{"compound": "CuAu-type NiPt", "method": "DFT (LDA)", "electronic density of states near the Fermi level (within about 0.2 eV) [states/eV per atom]": 1.865, "average Fermi velocity [10⁵ m/s]": 3.027, "maximum atom-resolved spin moment [μ_B]": 0.000, "measured": "Ni0.5Pt0.5 (alloy, Fm-3m): ordered moment 0.28 μB (for Ni, magnetic diffuse neutron scattering)"}
{"compound": "Sc₃Ru₃Ge₂Si", "space_group": "P6̄2m, hexagonal", "method": "DFT (LDA)", "remark": "doubtful: it includes the strain energy of another functional's geometry", "formation energy per atom [eV atom⁻¹]": -0.9}
{"compound": "LuCuSSe", "space_group": "P3m1, trigonal", "method": "MS1", "V/N [A^3/atom]": 21}
{"compound": "Cd₂Zn₄S₃Se₃", "space_group": "P3m1, trigonal", "system": "+1% (101̄0) biaxial strain", "method": "DFT (r2SCAN)", "strain energy per atom [meV per atom]": 1.579, "average in-plane stress (tensile positive) [GPa]": 1.093}
{"compound": "Ba₃Pb₂SnS₆", "space_group": "C2, monoclinic", "method": "DFT (r2SCAN)", "calculated bandgap energy [eV]": 2.2}
{"compound": "CoCuSn₂", "space_group": "I4̄m2, tetragonal", "method": "hybrid DFT (HSE06)", "remark": "doubtful", "V/N [A^3/atom]": 18}
{"compound": "Cr3N", "space_group": "P6322", "system": "-3% biaxial strain in the (0001) plane", "method": "PET-OMat-S (machine-learned potential)", "remark": "without LO-TO splitting", "top zone-centre optical mode [cm⁻¹]": 694}
{"compound": "Ta2Ti2CN3", "space_group": "Pm", "method": "LAK", "magnetization M [μ_B/atom]": 0.3}
{"compound": "NbW3", "space_group": "Immm", "system": "at 4 GPa", "method": "hybrid DFT (HSE06)", "lowest zone-centre optic mode frequency (negative when imaginary) [cm⁻¹]": 161.5}
{"compound": "CaAg₂P", "space_group": "Cm, monoclinic", "method": "rev-vdW-DF2", "formation energy per atom [eV atom⁻¹]": -0.4}
{"compound": "ordered Mg₀.₇₅Zn₀.₂₅Pt", "space_group": "I4/mmm, tetragonal", "method": "optPBE-vdW", "electronic density of states near the Fermi level (within about 0.2 eV) [states/eV per atom]": 0.222}
{"compound": "YNbO₄", "space_group": "Cmc2₁, orthorhombic", "method": "DFT (r2SCAN)", "formation energy per atom [eV atom⁻¹]": -3.4}
{"compound": "TaPd2In", "space_group": "P4/mmm", "method": "DFT (r2SCAN)", "resistivity–mean free path product in the basal plane [10⁻¹⁶ Ω m²]": 7.839, "(ρλ)_c [10⁻¹⁶ Ω m²]": 11.76}
{"compound": "ordered LaSe₀.₇₅S₀.₂₅", "space_group": "Pm3̄m, cubic", "method": "DFT (r2SCAN)", "resistivity ρ at 300 K [uOhm cm]": 22}
{"compound": "Zr₃S₄Te₂", "space_group": "P3m1, trigonal", "method": "rVV10", "formation energy per atom [eV atom⁻¹]": -1.4}
{"compound": "Nb3AlC", "space_group": "Pm-3m", "method": "PET-OMat-S (machine-learned potential)", "remark": "without LO-TO splitting", "top zone-centre optical mode [cm⁻¹]": 650}